{"formula": "triclinic In₄Ga₃Te₆Se", "sg": "P-1", "case": "Se_In× (next to 1 Se and 5 Te), 28-atom cell", "xc": "HSE06 hybrid DFT", "density of states within about 0.4 eV of the Fermi level [states/eV per atom]": 0.341}
{"formula": "Mg3PdAl3Ge2", "sg": "P-62m", "xc": "HSE06 hybrid DFT", "density of states within about 0.4 eV of the Fermi level [states/eV per atom]": 0.188, "shear modulus (Hill average) [GPa]": 45.56, "Young's modulus (Hill average) [GPa]": 115.4, "elastic constant C11 [GPa]": 149.6, "elastic constant C12 [GPa]": 48.38, "elastic constant C13 [GPa]": 53.58}
{"formula": "monoclinic CsKO", "sg": "C2/m", "xc": "DFT (PBEsol)", "lattice constant a [Å]": 13.37, "lattice constant b [Å]": 4.104, "lattice constant c [Å]": 6.995, "density [g/cm³]": 3.359, "mean distance to the nearest neighbour [Å]": 2.656, "β of the conventional cell [°]": 104.3}
{"formula": "hexagonal Sn (elemental tin)", "sg": "P6₃/mmc", "case": "(0001) facet, 15.1 Å film, hydrogen-capped", "xc": "WC", "density of states within about 0.2 eV of the Fermi level [states/eV per atom]": 0.028}
{"formula": "orthorhombic MoCr(010) slab", "sg": "Cmmm", "case": "10.7 Å film", "xc": "optB86b-vdW", "work function [eV]": 4.76}
{"formula": "monoclinic Mo₂SSeTe₂", "sg": "Cm", "xc": "PET-MAD-S 1.6+D3(BJ) (machine-learned potential)", "formation energy [eV per atom]": -0.60}
{"formula": "orthorhombic VOF₂ (vanadyl difluoride)", "sg": "Pnn2", "case": "Mn_V, 1 in 8", "xc": "r2SCAN meta-GGA", "net spin moment of the cell [μB]": 10, "largest spin moment on one atom [μB]": 3.399}
{"formula": "CaIrO3-type magnesium metagermanate", "experiment": "MgGeO3 (Pbca): optical gap = 5.68 eV (polycrystal, 295 K, diffuse reflectance)", "xc": "PBEsol+D3(BJ)", "computed band gap [eV]": 2.95}